- Al2B2N2AsP [P-6m2], strained +1.2% in shear between [11-20] and [0001]: PBE+D3(BJ) mean distance to the nearest neighbour 1.851 Å, shortest distance from As to its first shell of neighbours 1.851 Å, longest distance from As to its first shell of neighbours 1.851 Å
- BiSb5Te9, sheet, +2% uniaxial strain along a shortest lattice vector, other dimensions held: HSE06@PBE calculated smallest direct gap 1.200 eV
- ordered W0.25Mo0.75S0.5Se1.5 [Cm]: PBE+D3(BJ) (remark: doubtful) electron effective mass 0.53 m_e
- Cd2MnSeTe2 [Imm2], -2% isotropic strain within the (001) plane: DFT (LDA) largest spin moment on one atom 4.671 μB
- 10H-zinc(II) sulfide [P6_3mc], ε = -1.5% along [11-20], all other strain components zero: DFT (LDA) electron effective mass 0.16 m_e [measured: unstrained ZnS (phase not stated): electron mass 0.28 m_e (at Γ)]
- CdSiN2 [R3m], -0.5% isotropic strain within the (0001) plane: DFT-PBEsol volume 12.0 Å³/atom
- GaAl2BN4 [P-6m2]: PBE+D3(BJ) formation energy -0.37 eV/atom
- AgCuAl [R3m]: DFT-r2SCAN (remark: doubtful: it includes the strain energy of another functional's geometry) formation energy -0.02 eV/atom
- ordered Ga0.5Al0.5Sb [R3m], -0.75% strain applied along the [0001] axis: DFT (LDA) lowest optical phonon at the zone centre (negative if imaginary) 45.72 cm⁻¹
- rock-salt SrO [Fm-3m]: TPSS volume 17.4 Å³/atom [measured: volume 17.19 Å³/atom (298 K, diffraction)]
- Si5C [I-4m2], +1% uniaxial strain along [001]: DFT-r2SCAN density of states within about 0.2 eV of the Fermi level 0.034 states/eV per atom
- 3C-SiC [F-43m], +3% biaxial strain in the (110) plane: DFT-PBEsol static dielectric constant 10.7 [measured: unstrained SiC (3C, F-43m): static permittivity 9.7 (298 K)]
- InGa4AlN6 [P3m1], -1% strain applied along the [0001] axis: MS2 hole mass (harmonic mean over directions) 0.612 m_e
- InGaAlSb3 [Imm2]: PET-MAD-S 1.6 (machine-learned potential) formation energy -0.23 eV/atom
- InS, sheet, on the lattice of InSe: DFT-PBE (remark: without LO-TO splitting) highest zone-center phonon 251 cm-1
- HfO2 [P3121]: DFT-PBE volume 24.5 Å³/atom [measured: HfO2 (P21/c): volume 11.53 Å³/atom (diffraction)]